Formula	Symmetry	Case	measured	Functional	Result
Li-Mg-Ag-Cd compound Li2MgAg4Cd	R-3m	In_Cd, 1 of 4 replaced	-	DFT-r2SCAN	density of states within about 0.4 eV of the Fermi energy 0.285 states/eV per atom
fcc Ir	Fm-3m	-	Ir (Fm-3m): product of resistivity and mean free path = 3.8 10⁻¹⁶ Ω m² (film, 295 K, by Fuchs' model, Fuchs-Sondheimer fit of resistivity against thickness)	DFT-r2SCAN	density of states within about 0.4 eV of the Fermi energy 0.894 states/eV per atom; free-carrier plasma energy averaged over all directions 10.88 eV; product of resistivity and electron mean free path, averaged over directions 3.697 10⁻¹⁶ Ω m²
tungsten rhenium sulfide (W3ReS8)	Pmm2	Cl_S (site 4 of 4), dopant: Cl, 6.25%	-	vdW-DF-cx	density of states within about 0.4 eV of the Fermi energy 0.147 states/eV per atom
Sn3SiGe2	Imm2	As_Ge (next to 2 Ge and 2 Sn), dopant: As, 25%	-	DFT (LDA)	density of states within about 0.4 eV of the Fermi energy 0.221 states/eV per atom
scandium cobalt boride (ScCo3B2)	P6/mmm	C_B, dopant: C, 25%	-	rSCAN	density of states within about 0.4 eV of the Fermi energy 0.454 states/eV per atom
Fe4Mn2CoPt	P4/mmm	-	-	optB88-vdW	density of states within about 0.4 eV of the Fermi energy 1.240 states/eV per atom; spin polarisation of the electronic states near the Fermi level 4.03 %; largest local magnetic moment (spin contribution) 2.460 μ_B
Mg-La-Ni compound Mg2LaNi	Cmcm	Pd_Ni, dopant: Pd, 16.7%	-	DFT-r2SCAN	density of states within about 0.4 eV of the Fermi energy 0.574 states/eV per atom
Ru5Ir	R32	neutral Ir vacancy, 24-atom cell	-	rSCAN	density of states within about 0.4 eV of the Fermi energy 0.904 states/eV per atom
titanium molybdenum telluride (TiMoTe4)	P-6m2	Sb_Mo, 1 of 4 replaced	-	DFT (LDA)	density of states within about 0.4 eV of the Fermi energy 0.654 states/eV per atom
HfSeTe	-	Sb_Se in a sheet, dopant: Sb, 25%	-	RPBE	density of states within about 0.4 eV of the Fermi energy 0.258 states/eV per atom
Ir-Pt-Al compound IrPtAl2	P4/mmm	neutral Ir_Al, periodic cell with 32 atoms	-	DFT-PBE	density of states within about 0.4 eV of the Fermi energy 0.278 states/eV per atom
Ga3AlN3As	P3m1	C_N (site 1 of 6), dopant: C, 5.56%	-	DFT-PBE	density of states within about 0.4 eV of the Fermi energy 0.092 states/eV per atom